Computed values

Formula; Space group; Case; Method; Remark; Result; observed
Nb-W-Mo compound NbWMo; P3m1; ε_biax = -2% in the (0001) plane; PET-OMat-S (machine-learned potential); -; V/N 16.4 A^3/atom; -
strontium rhenium oxide (SrReO3); P63mc; -; PW91; -; electronic DOS in a window of about ±0.2 eV centered on the Fermi energy 0.446 states/eV per atom; -
cinnabar (mercury sulfide); -; ε_biax = -3% in the (0001) plane; PBE+D3(BJ); without LO-TO splitting; highest-frequency Γ mode without LO–TO splitting 317 cm^-1; unstrained HgS (P3121): highest zone-centre phonon 342 cm⁻¹ (Raman and infrared spectroscopy)
GeMgSe2; P4mm; -; rVV10; -; V/N 26.3 A^3/atom; -
CdKNbO6W; F-43m; -; PET-OMat-S (machine-learned potential); -; bulk modulus B 171 GPa; -
2H-silicon carbide; -; hexagonal wurtzite as starting point; EDIP (force field); -; V/N 10.4 A^3/atom; volume 10.34 Å³/atom (diffraction)
lanthanum yttrium lutetium oxide (La2YLuO6); P3m1; -; revPBE; doubtful: it includes the strain energy of another functional's geometry; formation energy from the elements -3.35 eV atom⁻¹; -
titanium chromium nitride (Ti2CrN3); C2/m; -; PET-OMat-S (machine-learned potential); -; lowest optical-branch frequency at the BZ center (negative for an imaginary mode) -27.02 cm^-1; -
ordered CdSe0.5Te0.5; R-3m; ε_biax = +1.2% in the (0001) plane; PBEsol; -; strain along the (0001) plane normal -1.277 %; -
rock-salt germanium selenide; Fm-3m; -; LDA; -; "GH 52.37 GPa; Hill Young's modulus EH 126.0 GPa; single-crystal elastic constant C11 198.3 GPa; single-crystal elastic constant C12 6.75 GPa; single-crystal elastic constant C44 34.12 GPa; Poisson's ratio (Voigt–Reuss–Hill average) 0.203"; -
Rb2PtI6; Fm-3m; -3% biaxial strain in the (001) plane; r2SCAN; without LO-TO splitting; highest-frequency Γ mode without LO–TO splitting 181 cm^-1; -
ordered In0.5Ga0.5S0.5Se0.5; P-6m2; uniaxial strain ε = -2% along [0001]; SevenNet-0+D3(BJ) (machine-learned potential); -; V/N 25.4 A^3/atom; -